Computed values

compound	space group	case	functional	remark	result	measured
Rb2LiIrI2Br4	C2/m	-	DFT (LDA)	doubtful: it includes the strain energy of another functional's geometry	ΔE_mix vs. P-3m1 Rb2LiIrBr6 and P-3m1 Rb2LiIrI6 0.733 meV atom⁻¹	-
tantalum pentoxide	Pmmn	-2% biaxial strain parallel to (001)	PET-OMat-S (machine-learned potential)	-	volume per atom 14 A^3/atom	unstrained Ta2O5 (Pmmm): volume 12.73 Å³/atom (diffraction)
Cd2Hg3Te5	R3m	-	DFT-PBEsol	-	K_0 42 GPa	-
Pb3Hg3S4Se2	P3m1	-	DFT-PBEsol	-	computed band-gap energy 0.2 eV	-
ZnHg3SeTe3	R3m	-	DFT (r2SCAN)	without LO-TO splitting	ω_max(Γ) 180 1/cm	-
HfTiSe6	Pm	-	HSE06+D3(BJ)	-	ΔH_f -1.1 eV atom⁻¹	-
Na2AsPS4	P1	-	DFT (r2SCAN)	-	ΔH_f -0.7 eV atom⁻¹	-
alpha-cobalt	P6_3/mmc	-	DFT-PBEsol	-	volume per atom 10 A^3/atom	volume 11.07 Å³/atom (diffraction)
Sn2GeSi7	R3m	-	r2SCAN+rVV10	doubtful: the gap is so narrow that the bands may be inverted	electron band mass 0.29 m_0	-
Sc2HfN3	P-3m1	-	DFT (r2SCAN)	-	ΔH_f -2.2 eV atom⁻¹	-
Ag2AlBS4	I-4	-0.75% biaxial strain parallel to (001)	DFT (LDA)	-	computed band-gap energy 1.9 eV	-
GeSi10C	P3m1	-1% biaxial strain in the (0001) plane	LAK	-	E(ε) − E(0) 2.810 meV atom⁻¹; average in-plane normal stress (+ tensile, − compressive) -2.390 GPa	-